r²SCAN gives Ti3Mo3Al2C4 in P-3m1 a mass density of 5.996 g/cm^3, an average distance from each atom to its closest neighbor of 2.221 Å, an a-axis length of 3.026 Å, a c of 18.64 Å and an average distance from the Mo site to its first coordination shell of 2.155 Å. PBEsol predicts that cubic rhenium trioxide (biaxially strained by +0.5% in the (110) plane) has a mass density of 7.230 g/cm^3, an average distance from each atom to its closest neighbor of 1.887 Å, a shortest O nearest-neighbour distance of 1.885 Å, a longest O–X distance (X = first-shell neighbor) of 1.893 Å and a strain perpendicular to the (110) plane of -0.409 %. As measured, unstrained ReO3 (cubic, Pm-3m) has a density of 7.424 g/cm³ (293 K, X-ray density). PBE gives ordered Sc0.5Ga0.5N in Imma (remark: doubtful: the gap is so narrow that the bands may be crossed or inverted) a calculated band gap of 0.07 eV. PBE predicts that ordered Si0.5Ge0.5 in P63/mmc has a B_0 of 72 GPa. HSE06@PBE predicts that InGa3Se3S in P3m1 has a calculated lowest direct bandgap of 1.413 eV. PW91 predicts that a two-dimensional crystal of GaAgSSe (fixed InGaSSe cell) has a DOS within ~0.2 eV of E_F of 0.743 states/eV per atom. r²SCAN gives K2Sn2Se5 in C2/c (at 3 GPa) a harmonic average of the effective mass of holes over crystal directions of 0.890 m_e. PET-OMat-S (machine-learned potential) gives the cadmium cobalt oxide CdCoO2 in P4/mmm (remark: not the ground state) a Voigt–Reuss–Hill shear modulus of 50.16 GPa, a polycrystalline Young's modulus (Hill) of 134.7 GPa, a second-order elastic constant C11 of 213.1 GPa, a second-order elastic constant C12 of 105.5 GPa, a second-order elastic constant C13 of 111.5 GPa and a second-order elastic constant C33 of 203.0 GPa. WC gives titanium (Ti) in P6/mmm (uniaxial [11-20] strain of +0.5%) a DOS within ~0.2 eV of E_F of 0.994 states/eV per atom and a mean magnitude of the group velocity on the Fermi surface of 2.194 10⁵ m/s. PW91 gives D022 niobium trialuminide (shear strain of +1.5% between the [110] and [001] directions) a calculated band gap of 0.00 eV. Measurements on unstrained NbAl3 (phase not stated) find a band gap of 0 eV (metallic, no gap). LDA predicts that the Pt-Au-Ru-Al compound PtAuRuAl in Pmmm (at 9 GPa) has a V/N of 14.0 Å^3/atom. r²SCAN gives the Hf-Co-Cu-Al compound HfCoCuAl in Pmm2 an E_f of -0.10 eV atom⁻¹. HSE06@PBE predicts that MgZn3O4 in Pm (at 4 GPa) has a calculated band gap of 3.09 eV. When Mg0.25Zn0.75O (alloy, wurtzite, P63mc) is measured, the band gap is 3.8 eV (film, 300 K, optical absorption). PBE predicts that cubic tricobalt tetroxide (at 4.5 GPa) has an a-axis length of 8.039 Å, a mass density of 6.158 g/cm^3, an average distance from each atom to its closest neighbor of 1.913 Å, a shortest Co nearest-neighbour distance of 1.912 Å, a longest Co–X distance (X = first-shell neighbor) of 1.916 Å and a relative volume variation of -2.035 %. Experiment gives Co3O4 (cubic, Fd-3m) at ambient pressure a density of 6.07 g/cm³ (298 K). Experiment gives Co3O4 (spinel, Fd-3m) at ambient pressure a = 8.082 Å (301 K). PET-MAD-S 1.6 (machine-learned potential) gives hexagonal nickel(II) selenide in P63/mmc a V/N of 15.1 Å^3/atom. Experiment gives it a volume of 15.55 Å³/atom (diffraction). PBEsol gives cubic cadmium(II) fluoride (at 8 GPa) an electron effective mass of 0.37 m_e. Experimentally, CdF2 (Fm-3m) at ambient pressure has an electron mass of 0.4 m_e. PBE predicts that the Pd-Ti compound PdTi in Pm-3m (fixed CoTi cell) has an average distance from each atom to its closest neighbor of 2.585 Å and an average distance from the Pd site to its 8 nearest neighbors of 2.585 Å. PBE predicts that barium antimonate (BaSb2O6) in P-31m (fixed SrSb2O6 cell) (remark: without LO-TO splitting) has a highest optical phonon frequency at Γ of 662 1/cm. LDA predicts that the zirconium platinum sulfide ZrPtS4 in P2/m (biaxially strained by -1% in the (100) plane) has a calculated lowest direct bandgap of 0.519 eV. SevenNet-l3i5 (machine-learned potential) gives the hafnium vanadium titanium oxide Hf2VTiO8 in Pmm2 a V/N of 10.7 Å^3/atom. MEAM (force field) predicts that the Co-Pd compound Co5Pd3 in C2/m has a lowest optical phonon frequency at Γ (imaginary shown as negative) of 112.0 1/cm. GFN1-xTB (tight binding) predicts that h-BN in P63/mmc (-0.8% uniaxial strain along [1-100]) (remark: doubtful) has a harmonic average of the effective mass of holes over crystal directions of 1.243 m_e. PET-OMAD-S (machine-learned potential) predicts that InAlAsSb in R3m (-0.5% uniaxial strain along [0001]) has a strain energy of 0.191 meV atom⁻¹ and a σ_uniaxial (tensile > 0) of -0.415 GPa. r²SCAN predicts that the cobalt iridium nickel silicide CoIrNi2Si8 in R-3m (+2% [0001] uniaxial strain, lateral dimensions fixed) has a DOS within ~0.4 eV of E_F of 0.191 states/eV per atom.